GGA-PBEsol run on B1 sodium bromide finished: G_Hill = 12.20 GPa, E_Hill = 30.81 GPa, elastic stiffness constant C11 = 45.97 GPa, elastic stiffness constant C12 = 9.54 GPa, elastic stiffness constant C44 = 9.28 GPa [experimental value: shear modulus 11.71 GPa (rock salt, 300 K, Hill average of single-crystal elastic constants, ultrasonic pulse), Young's modulus 29 GPa, C11 39.7 GPa (300 K), C12 10.01 GPa (cubic, single crystal, 300 K), C44 9.96 GPa (cubic, single crystal, 298 K)]
GGA-PBEsol run on CaZn2As2 (space group No. 164), at 2 GPa finished: calculated E_g (direct) = 0.509 eV
HSE06@PBE run on ZnO (zinc oxide), at 12 GPa finished: calculated band gap E_g = 2.76 eV [experimental value: ZnO (P63mc) at ambient pressure: band gap 3.2 eV (bulk)]
GGA-PBEsol run on Cu2AlInTe4 (space group No. 82) finished: V/N = 28.2 Å3/atom
PET-MAD-S 1.6 (machine-learned potential) run on HfTa2CN2 (space group P3m1) finished: G_Hill = 121.9 GPa, E_Hill = 311.9 GPa, elastic stiffness constant C11 = 381.5 GPa, elastic stiffness constant C12 = 139.5 GPa, elastic stiffness constant C13 = 177.5 GPa, elastic stiffness constant C33 = 373.4 GPa
GGA-PBEsol run on zinc blende SiGe, biaxially strained by -1% in the (001) plane finished: V/N = 21.0 Å3/atom
r²SCAN run on AgMo3 (space group No. 123) finished: mean Fermi velocity ⟨v_F⟩ = 3.565 10⁵ m/s, G_Hill = 68.22 GPa, E_Hill = 182.1 GPa, elastic stiffness constant C11 = 229.2 GPa, elastic stiffness constant C12 = 161.1 GPa, elastic stiffness constant C13 = 156.1 GPa
optB88-vdW run on VMoN (space group No. 109) finished: V/N = 11.3 Å3/atom
GFN1-xTB (tight binding) run on rock-salt PbTe (space group Fm-3m), at 2 GPa finished: V/N = 29.6 Å3/atom [experimental value: PbTe (Fm-3m) at ambient pressure: volume 29.18 Å³/atom (diffraction)]
GGA-PBEsol run on TiNbMoAl5 (space group No. 123) finished: V/N = 15.6 Å3/atom
PBE0 run on InBN2 (space group No. 115) finished: calculated E_g (direct) = 2.755 eV
PET-OMAD-S (machine-learned potential) run on defect chalcopyrite cadmium gallium telluride (space group No. 82) finished: ΔE_f = -0.32 eV/atom
LDA run on WTiC (space group I-4m2) finished: electronic DOS in a window of about ±0.2 eV centered on the Fermi energy = 0.557 states/eV per atom
GGA-PBEsol run on NaNCO (space group No. 160), biaxially strained by +1.5% in the (0001) plane finished: CBM effective mass = 0.65 m_e
GGA-PBEsol run on Ba2CuO2Cl (space group No. 166) finished: cell length a = 4.232 Å, cell length c = 28.12 Å, density = 4.633 g/cc, ⟨d_NN⟩ = 2.290 Å, smallest first-neighbour distance of chlorine = 3.287 Å, largest Cl–ligand distance in the first coordination shell = 3.287 Å [experimental value: a = 4.264, c = 28.57 Å (diffraction)]
GGA-PBEsol run on Li2O (space group Fm-3m), -2% biaxial strain in the (001) plane finished: density = 2.146 g/cc, ⟨d_NN⟩ = 1.958 Å, smallest first-neighbour distance of lithium = 1.958 Å, largest Li–ligand distance in the first coordination shell = 1.958 Å, strain perpendicular to the (001) plane = 0.418 % [experimental value: unstrained Li2O (Fm-3m): density 2.013 g/cm³ (given as specific gravity)]